[rev-vdW-DF2] ordered GeS₀.₂₅Te₀.₇₅ (No. 6), under uniaxial strain of +2% in the [001] direction: a-axis length = 4.305 Å, unit-cell edge length b = 4.117 Å, unit-cell parameter c = 12.15 Å, D_calc = 5.460 g/cm³, avg. NN distance rNN = 2.712 Å, shortest S nearest-neighbour distance = 2.482 Å
[rev-vdW-DF2] MoReS₃Se (No. 25), under uniaxial strain of +0.8% in the [010] direction: a-axis length = 3.157 Å, unit-cell edge length b = 12.60 Å, unit-cell parameter c = 5.528 Å, D_calc = 6.907 g/cm³, avg. NN distance rNN = 2.423 Å, shortest Mo nearest-neighbour distance = 2.397 Å
[PBE+U] InNiHfF7 (Cmcm): a-axis length = 6.541 Å, unit-cell edge length b = 11.27 Å, unit-cell parameter c = 8.057 Å
[PBE+U] KNaNiF5 (C2/m): a-axis length = 12.52 Å, unit-cell edge length b = 5.594 Å, unit-cell parameter c = 7.178 Å, β angle of the conventional unit cell = 116.6 degrees
[DFT-PBE] CoZnOTe (No. 160), (0001)-plane biaxial strain: +1%: a-axis length = 3.533 Å, unit-cell parameter c = 18.97 Å, D_calc = 6.511 g/cm³, avg. NN distance rNN = 2.096 Å, shortest O nearest-neighbour distance = 1.956 Å, maximum first-shell O–neighbour separation r_max = 2.050 Å
[DFT-PBE] KW₃O₉ (No. 183), under uniaxial strain of +0.8% in the [0001] direction: a-axis length = 7.460 Å, unit-cell parameter c = 3.879 Å, D_calc = 6.526 g/cm³, avg. NN distance rNN = 2.036 Å, shortest W nearest-neighbour distance = 1.931 Å, maximum first-shell W–neighbour separation r_max = 1.941 Å
[DFT (r2SCAN)] Tl6SiGeF14 (Cmmm), at 1.5 GPa: a-axis length = 10.98 Å, unit-cell edge length b = 11.01 Å, unit-cell parameter c = 5.869 Å, D_calc = 7.454 g/cm³, avg. NN distance rNN = 2.128 Å, shortest Si nearest-neighbour distance = 1.697 Å
[r2SCAN+rVV10] ordered Sn₁.₅Ge₀.₅C (No. 156), under an applied pressure of 4 GPa: a-axis length = 3.515 Å, unit-cell parameter c = 21.08 Å, D_calc = 6.665 g/cm³, avg. NN distance rNN = 2.298 Å, shortest C nearest-neighbour distance = 2.156 Å, maximum first-shell C–neighbour separation r_max = 2.169 Å
[DFT-PBE] Ni2PI (Cm), +1.2% biaxial strain in the (001) plane: a-axis length = 6.600 Å, unit-cell edge length b = 3.759 Å, unit-cell parameter c = 6.047 Å, D_calc = 6.175 g/cm³, avg. NN distance rNN = 2.331 Å, shortest I nearest-neighbour distance = 2.527 Å
[PBE+D3(BJ)] α-SnO (No. 129), (001)-plane biaxial strain: +1.5%: a-axis length = 3.896 Å, unit-cell parameter c = 4.697 Å, D_calc = 6.275 g/cm³, avg. NN distance rNN = 2.258 Å, shortest O nearest-neighbour distance = 2.258 Å, maximum first-shell O–neighbour separation r_max = 2.258 Å [experiment: unstrained SnO (romarchite, P4/nmm): a = 3.79, c = 4.83 Å; unstrained SnO (tP4, P4/nmm): density 6.45 g/cm³]
[DFT-PBE] InAlS₃ (No. 161): a-axis length = 6.369 Å, unit-cell parameter c = 17.02 Å, D_calc = 3.965 g/cm³, avg. NN distance rNN = 2.445 Å, shortest S nearest-neighbour distance = 2.416 Å, maximum first-shell S–neighbour separation r_max = 2.715 Å
[PBE+U] K3Cr2O2F7 (C2/c): a-axis length = 5.912 Å, unit-cell edge length b = 10.21 Å, unit-cell parameter c = 14.64 Å, β angle of the conventional unit cell = 90.70 degrees
[DFT-PBEsol] Ti4Ni4GeSi3 (Pm), at 4 GPa: a-axis length = 6.072 Å, unit-cell edge length b = 3.619 Å, unit-cell parameter c = 6.944 Å, D_calc = 6.346 g/cm³, avg. NN distance rNN = 2.370 Å, shortest Ge nearest-neighbour distance = 2.326 Å
[DFT-PBE] TiTa₂Si₆ (No. 21): a-axis length = 4.770 Å, unit-cell edge length b = 8.292 Å, unit-cell parameter c = 6.597 Å, D_calc = 7.360 g/cm³, avg. NN distance rNN = 2.572 Å
[PBE+U] Sr3Ni2Sn4O14 (C2): a-axis length = 14.80 Å, unit-cell edge length b = 8.584 Å, unit-cell parameter c = 5.452 Å, β angle of the conventional unit cell = 92.20 degrees
[DFT-PBEsol] Co₂NiAl (No. 139): a-axis length = 3.518 Å, unit-cell parameter c = 7.070 Å, D_calc = 7.725 g/cm³, avg. NN distance rNN = 2.488 Å, shortest Ni nearest-neighbour distance = 2.488 Å, maximum first-shell Ni–neighbour separation r_max = 2.494 Å
[DFT-PBE] ordered Na₀.₅Li₀.₅NbO₃ (No. 146), under an applied pressure of 3 GPa: a-axis length = 5.338 Å, unit-cell parameter c = 13.88 Å, D_calc = 4.536 g/cm³, avg. NN distance rNN = 1.956 Å, shortest Na nearest-neighbour distance = 2.281 Å, maximum first-shell Na–neighbour separation r_max = 2.504 Å
[DFT-PBEsol] ordered Ge₀.₁₂₅Si₀.₈₇₅ (No. 8), under an applied pressure of 1 GPa: a-axis length = 12.76 Å, unit-cell edge length b = 3.849 Å, unit-cell parameter c = 6.660 Å, D_calc = 2.777 g/cm³, avg. NN distance rNN = 2.346 Å, shortest Si nearest-neighbour distance = 2.336 Å
[DFT-PBEsol] MoReS₄, ultrathin sheet: a-axis length = 3.082 Å, unit-cell edge length b = 5.455 Å, avg. NN distance rNN = 2.377 Å, thickness excluding van der Waals radii = 3.294 Å
[DFT-PBEsol] ordered Ge₀.₅Si₂.₅N₄ (No. 216): a-axis length = 7.821 Å, D_calc = 4.514 g/cm³, avg. NN distance rNN = 1.835 Å
[PBE+D3(BJ)] AlB₅P₆ (No. 189), under an applied pressure of 6 GPa: a-axis length = 5.710 Å, unit-cell parameter c = 6.026 Å, D_calc = 2.605 g/cm³, avg. NN distance rNN = 1.876 Å, shortest P nearest-neighbour distance = 1.788 Å, maximum first-shell P–neighbour separation r_max = 1.905 Å
[DFT-PBEsol] In₃Ga₂AlN₆ (No. 156), under uniaxial strain of -3% in the [112̄0] direction: a-axis length = 3.343 Å, unit-cell parameter c = 16.52 Å, D_calc = 6.306 g/cm³, avg. NN distance rNN = 1.997 Å, shortest Ga nearest-neighbour distance = 1.922 Å, maximum first-shell Ga–neighbour separation r_max = 2.023 Å
[DFT-PBEsol] Li4SrP2 (R-3m): a-axis length = 4.250 Å, unit-cell parameter c = 23.25 Å, D_calc = 2.429 g/cm³, avg. NN distance rNN = 2.584 Å
[DFT-PBEsol] Ba2YNbO6 (Fm-3m), -3% uniaxial strain along [111]: a-axis length = 8.379 Å, D_calc = 6.245 g/cm³, avg. NN distance rNN = 2.185 Å, shortest O nearest-neighbour distance = 1.982 Å, maximum first-shell O–neighbour separation r_max = 2.207 Å, average strain perpendicular to the loading direction = 0.930 % [experiment: unstrained Ba2YNbO6 (Fm-3m): a = 8.432 Å (diffraction); unstrained Ba2YNbO6 (Fm-3m): density 6.11 g/cm³]